Task: estimate the r2SCAN meta-GGA result for Sn2ZnNi4Y (space group R-3m, No. 166).
Answer: volume 16 Å³/atom

Q: What does r²SCAN+U give for W2VTlO8 (space group P-3m1, No. 164)?
A: The volume is 17 Å³/atom.

Measurements on PuBaO3 (Pnma) find a volume of 16.84 Å³/atom (diffraction).
Q: What does r2SCAN meta-GGA give for cubic PuBaO3?
A: The volume is 17 Å³/atom.

Task: estimate the r2SCAN meta-GGA result for Hg2Mg2OF6 (space group Fd-3m, No. 227).
Answer: volume 12 Å³/atom